With DFT (r2SCAN), we obtain for monoclinic InGeSiAs [#9] an E_form of -0.09 eV atom⁻¹.
Calculations on the (110) surface of VW [Imma] with DFT (r2SCAN) yield a vacuum work function of 4.13 eV.
Calculations on trigonal Zr₃Y₂CsN₆ [#164] with r²SCAN+rVV10 yield a G of 94 GPa and a Young's modulus E of 235 GPa.
Calculations on trigonal Ca₈Ba₄H₂₁F₃ (112̄0) [#150] with DFT (r2SCAN) yield a γ_surf of 0.54 J/m^2.
Calculations on trigonal Al₂Li₃O₄ [#164] with DFT (r2SCAN) yield an average surface energy of the equilibrium crystal shape of 1.10 J/m^2, a relative area of the most exposed facet family in the Wulff construction of 62 %, a flatness of the equilibrium crystal shape of 1.35, an elongation of the Wulff polyhedron of 1, a sphericity of the Wulff shape of 0.83 and a formation energy E_f of 5 nm NPs of -2.524 eV atom⁻¹.
With DFT (r2SCAN), we obtain for Nb4MoGe3 [I4/mcm] a mass density of 8.73 g cm⁻³, an energy relative to the most stable decomposition products of -12 meV per atom, a cohesive energy Ec of 5.86 eV atom⁻¹ and a DOS(EF) of 0.60 per eV per atom.
Calculations on orthorhombic CuLu [#63] with DFT (r2SCAN) yield a calculated band-gap energy of 0.00 eV.
Calculations on orthorhombic Cs₃SbO₄ [#59] with r²SCAN+rVV10 yield an E_form of -1.76 eV atom⁻¹.
Calculations on rhombohedral BaAl₂O₇B₂ (0001) [#155] with DFT (r2SCAN) (remark: may be polar) yield a γ_surf of 2.22 J/m^2.
Calculations on CsAl2SbTe2 [P-4m2] with r²SCAN+rVV10 yield a mass density of 4.60 g cm⁻³, an energy relative to the most stable decomposition products of 41 meV per atom and a cohesive energy Ec of 3.38 eV atom⁻¹.
Calculations on monoclinic TaNdO₄ [#14] with hybrid DFT (HSE06) (remark: 4f levels left out) yield a calculated Eg^dir of 6.30 eV.
With DFT (r2SCAN), we obtain for rhombohedral Pa₂ThC₂O₃ [#160] a magnetic moment per atom of 0.00 Bohr magnetons per atom.
With the study of a defect (r²SCAN, against HSE06's band edges), we obtain for an oxygen vacancy (V_O) in orthorhombic Y₃La₅O₁₂ [#24] a mid-gap defect formation enthalpy ΔHf(V_O) under extreme oxygen-poor growth conditions of -1.71 eV.
Calculations on monoclinic Ga₆Y₁₇GdO₃₆ [#8] with hybrid DFT (HSE06) yield a calculated band-gap energy of 5.42 eV.
With r²SCAN+rVV10, we obtain for tetragonal BiHf₂H [#129] a bulk modulus of 55 GPa.
Calculations on hydrogen at an interstitial site (Hᵢ) in hexagonal Mg₃SiTe [#186] with r²SCAN+rVV10, against HSE06's band edges yield a donor depth below Ec of 0.35 eV, an energy of the defect's acceptor level (E_VBM = 0) of 0.74 eV, a depth ΔE of the deepest defect level from the closer of Ec and Ev of 0.35 eV and a formation energy of interstitial H⁺ with the Fermi level at the valence band maximum of 0.88 eV.
With rev-vdW-DF2, we obtain for BiTeI [P-3m1] a calculated band-gap energy of 0.74 eV. In the lab, BiTeI (P3m1) shows an optical gap of 0.45 eV (295 K, indirect edge, includes participating phonon energy, absorption edge).
Calculations on cubic Be₄NiCo₃ [#229] with DFT (r2SCAN) yield a G of 142 GPa and a Young's modulus E of 348 GPa.
With r²SCAN+rVV10, we obtain for RbSnGeSiP3 [Pnma] an elongation of the Wulff polyhedron of 1.05, a flatness of the equilibrium crystal shape of 1.57, a relative area of the most exposed facet family in the Wulff construction of 38 %, an average surface energy of the equilibrium crystal shape of 0.55 J/m^2, a formation energy E_f of 5 nm NPs of -0.215 eV atom⁻¹ and a sphericity of the Wulff shape of 0.88.
With r²SCAN+rVV10, we obtain for rhombohedral MoTi₂Te₂S₄ (0001) [#166] a vacuum work function of 4.97 eV.
Calculations on monoclinic Be₂CdMg₂Te₅ [#4] with r²SCAN+rVV10 yield an E_form of -0.67 eV atom⁻¹.
With DFT (r2SCAN), we obtain for hexagonal Ga₃Lu [#194] an E_form of -0.49 eV atom⁻¹. Experiment gives Ga3Lu (Pm-3m) a formation enthalpy of -209 kJ/mol (high-temperature direct synthesis calorimetry).
Calculations on Pt2Sb3Te [P21] (temperature: 1200) with PET-MAD, by classical dynamics yield a mean linear thermal expansion coefficient from 300 to 1200 K by molecular dynamics with a universal interatomic potential of 9.6 ×10⁻⁶ K⁻¹.
Calculations on the (100) surface of Nb38WO40 [P4] with DFT (r2SCAN) yield a γ_surf of 1.89 J/m^2.